At the HSE06+D3 level, InGaTeS (R3m) (Cm ordering, 100% unlike pairs) shows a theoretical VBM–CBM gap of 1.3 eV.

At the rSCAN level, UFe3B2 (P6/mmm) (+1.5% biaxial strain parallel to (0001)) shows a mean atomic volume of 11 Å³/atom. When unstrained UFe3B2 (P6/mmm) is measured, the volume is 11.04 Å³/atom (diffraction).

According to PET-OMat-S (machine-learned potential), Hf3Ta2AlC2 (P3m1) (remark: without LO-TO splitting) has a highest optical phonon frequency at Γ of 609 cm-1.

At the HSEsol level, Fe3Co6Ni2Pd4 (Cm) (Cm order with 33% unlike pairs) (remark: doubtful: the cells may be in different spin or electronic states, so their differences needn't come from the stated change) shows an electronic DOS in a window of about ±0.4 eV centered on the Fermi energy of 0.373 states/eV per atom and a spin polarization around the Fermi energy of -39.48 %.

According to DFT-PBEsol, Ca2MnBiO6 (C2/m) (-0.8% uniaxial strain along [010]) has an electronic DOS in a window of about ±0.2 eV centered on the Fermi energy of 0.309 states/eV per atom, a spin polarization around the Fermi energy of 29.79 %, a largest single-site spin moment (m_max) of 2.611 Bohr magnetons, an E_strained − E_unstrained of 0.503 meV atom⁻¹ and a uniaxial stress σ (positive in tension) of -1.404 GPa.

At the DFT-HSE06 level, B20 chromium monogermanide (P2_13) (pressure: 3 GPa) shows a theoretical VBM–CBM gap of 0.0 eV.

According to DFT-PBEsol, RbYO2 (R-3m) (under +2.25% shear between [11-20] and [1-100]) has an avg. NN distance r_NN of 2.432 Å, a shortest center-to-vertex distance in the O coordination polyhedron of 2.286 Å and a first-shell O bond distance (max.) of 2.313 Å.

At the PET-MAD-S 1.6 (machine-learned potential) level, Zr2BiAs (R-3m) shows a mean atomic volume of 23 Å³/atom.